Computed values

NiSi2 (Fm-3m) was studied in LDA, where its mean atomic volume equals 13 A^3/atom. When it is measured, the volume is 13.17 Å³/atom (diffraction). Within PBE, SrSnS2 (#14) (remark: doubtful: it includes the strain energy of another functional's geometry) is found to have an E_form of -1.2 eV atom⁻¹. Within PBE, rutile titanium dioxide is found to have an a-axis lattice constant of 4.646 Å, a lattice parameter c of 2.965 Å, a volumetric mass density of 4.144 g/cm3, a mean nearest-neighbour (NN) spacing of 1.959 Å, a shortest bond length from O to its first coordination sphere of 1.959 Å and a longest O–X distance (X = first-shell neighbor) of 2.005 Å. Experimentally, it has a = 4.587, c = 2.954 Å (rutile, low temperature) and a density of 4.2 g/cm³ (rutile). Within GW (G0W0 from PBE), tetragonal zirconia (-4.5% (100) biaxial strain, out-of-plane dimension fixed) is found to have a calculated smallest valence-to-conduction band gap at the same k-point of 5.638 eV. In experiments on ZrO2 (tetragonal, P42/nmc), the smallest direct gap is 5.87 eV (film, nanostructure, 5 nm layers in Al2O3 nanolaminate, Al2O3 absorption subtracted, optical transmission and reflection). Mo5TiN6 (#164) was studied in PBEsol, where its density of states within about 0.4 eV of the Fermi energy equals 0.639 states/eV per atom. Within optB88-vdW, BiI (bismuth monoiodide) (#225) is found to have a density of states within about 0.2 eV of the Fermi energy of 0.845 states/eV per atom and an average Fermi velocity of 10.20 10⁵ m/s. Ba2TiVS6 (P-3m1) was studied in SevenNet-0 (machine-learned potential), where its mean atomic volume equals 23 A^3/atom. Within MACE-MPA-0 (machine-learned potential), LaGdCuO4 (#107) is found to have an isotropic shear modulus μ (Hill approximation) of 56.46 GPa, an isotropic Young's modulus in the Voigt–Reuss–Hill (VRH) scheme of 148.7 GPa, a C11 of 240.0 GPa, a C12 of 132.8 GPa, a C13 of 70.25 GPa and a C33 of 209.8 GPa.